Computed values

| formula | space group | measured | method | calculated band gap [eV] |
|---|---|---|---|---|
| LaSe2 | Pma2 | LaSe2 (P21/c): band gap 1.06 eV (film, optical transmission) | B3LYP | 1.20 |
| CaLa2GeN | P4/mmm | - | revTPSS | 0.00 |